Calculated properties

At the DD-r2SCANH level, MgH4O2Br2 [#12] shows a calculated energy gap of 7.76 eV. According to GAM, C11b Ti2Pd has an atomic volume of 16.4 Å³ per atom. When Ti2Pd (I4/mmm) is measured, the volume is 16.00 Å³/atom (diffraction). According to DFT-HSE06, Li2PdSb [#216] has a DOS near EF (about ±0.2 eV) of 0.267 states/eV per atom and a ⟨vF⟩ of 9.451 10⁵ m/s. At the MACE-MPA-0 (machine-learned potential) level, TiAuB [#164] shows an atomic volume of 13.6 Å³ per atom. At the DFT-r2SCAN level, Ti6IrBi [#200] (biaxially strained by +1% in the (001) plane) shows a DOS near EF (about ±0.2 eV) of 0.997 states/eV per atom, a ΔE vs. the undeformed cell of 2.762 meV/atom and an average in-plane stress (tensile positive) of 2.526 GPa. According to BLYP, Rb2MgI4 [#139] has a Debye temperature from elastic constants of 102.9 K. At the PET-OMat-S (machine-learned potential) level, Ge3C [R-3m] shows a lowest zone-center optical phonon frequency (negative if imaginary) of 48.18 1/cm. At the DFT-r2SCAN level, Ga3SbN3As [#156] shows a lowest zone-center optical phonon frequency (negative if imaginary) of 43.49 1/cm. At the DFT-r2SCAN level, In4AlP4As [#44] shows an electron effective mass of 0.09 m_0. According to DFT-PBEsol, AgAlGeO4 [#82] has a G_VRH of 24.52 GPa, a Hill Young's modulus EH of 66.45 GPa, a C11 of 108.4 GPa, a C12 of 57.33 GPa and a C13 of 66.31 GPa. According to DFT-HSE06, CuIn4AlS8 [#111] (using the CuIn4AlSe8 cell parameters) (remark: without LO-TO splitting) has a highest optical phonon frequency at Γ of 416 1/cm. At the DFT-PBEsol level, BeCu2SnSeS3 [#1] (at 20 GPa) (remark: without LO-TO splitting) shows a highest optical phonon frequency at Γ of 721 1/cm. At the DFT-HSE06 level, CaAgSi3 [#107] shows an atomic volume of 18.8 Å³ per atom. According to r2SCANh, CaGe3S4 [#6] has a calculated minimum vertical band gap of 1.115 eV. According to DFT-r2SCAN, Ga6NP4As [#156] has a mass density of 4.562 g cm⁻³, an average distance from each atom to its closest neighbor of 2.268 Å, an a-axis length of 3.785 Å, a c of 18.51 Å and a mean first-shell distance ⟨R⟩ for the Ga site of 2.316 Å. According to PBEsol+D3(BJ), Cs3RbAu2P2 [Pm] has a directional harmonic mean hole mass ⟨1/mh*⟩⁻¹ of 0.987 m_0. At the rev-vdW-DF2 level, Pb3HgSe2Te2 [#156] shows a calculated minimum vertical band gap of 0.682 eV. At the optB88-vdW level, HfZrSnTe6 [#156] shows an atomic volume of 32.9 Å³ per atom. According to DFT-PBEsol, ZrV2N3 [R32] has a lowest zone-center optical phonon frequency (negative if imaginary) of 191.2 1/cm, a phonon-limited in-plane resistivity ρab at 300 K of 95.97 micro-ohm cm, a phonon-limited electrical resistivity ρc at 300 K of 43.86 micro-ohm cm, a λe-ph of 0.425 and a mean free path le of conduction electrons at 300 K of 2.885 nm. According to DFT-PBEsol, Be2CuGaSe4 [#121] has a directional harmonic mean hole mass ⟨1/mh*⟩⁻¹ of 0.340 m_0, a G_VRH of 40.09 GPa, a Hill Young's modulus EH of 102.2 GPa, a C11 of 111.1 GPa and a C12 of 56.49 GPa. At the DFT-r2SCAN level, LaPdCuZn [#160] (biaxially strained by -2.4% in the (11-20) plane) shows a DOS near EF (about ±0.2 eV) of 0.547 states/eV per atom, a ⟨vF⟩ of 5.199 10⁵ m/s and an average in-plane stress (tensile positive) of -3.197 GPa. According to r2SCAN+D3(BJ), ZrPtSSe3 [P3m1] has an a-axis length of 3.712 Å, a c of 11.51 Å, a mass density of 6.714 g cm⁻³ and an average distance from each atom to its closest neighbor of 2.556 Å. At the DFT-HSE06 level, Ba2HfOS3 [#71] shows an atomic volume of 24.2 Å³ per atom. According to DFT-HSE06, Mn2IrIn [F-43m] (remark: not the ground state) has a magnetic moment of 2.11 μB per atom. At the DFT-r2SCAN level, B4N3P [#8] (biaxially strained by -1.5% in the (001) plane) shows a longest N–X distance (X = first-shell neighbor) of 1.707 Å and an εzz (z normal to the (001) plane) of 0.590 %. According to mBEEF, Pt3Ga [#166] has a DOS near EF (about ±0.4 eV) of 0.498 states/eV per atom. According to MACE-MPA-0 (machine-learned potential), HfZrAsP [#187] has a G_VRH of 86.68 GPa, a Hill Young's modulus EH of 214.0 GPa, a C11 of 217.1 GPa, a C12 of 66.97 GPa, a C13 of 101.2 GPa and a C33 of 245.4 GPa. At the DFT-HSE06 level, Ca2HfZrSb4 [#10] shows an E_form of -0.91 eV/atom. At the DFT-HSE06 level, Sc2InN3 [I4/mmm] (+0.75% biaxial strain in the (001) plane) shows a calculated energy gap of 1.64 eV. According to PET-MAD-S 1.6 (machine-learned potential), Cu2B2SSe3 [#5] has an E_form of -0.27 eV/atom. According to r2SCAN+rVV10, SrCaIr2Fe2Ge4 [#21] has a calculated energy gap of 0.00 eV. According to GW (G0W0@r2SCAN), titanium dioxide (TiO2) [#82] (using the GeO2 cell parameters) has a calculated energy gap of 6.38 eV. When unstrained TiO2 (phase not stated) is measured, the band gap is 3.03 eV (300 K).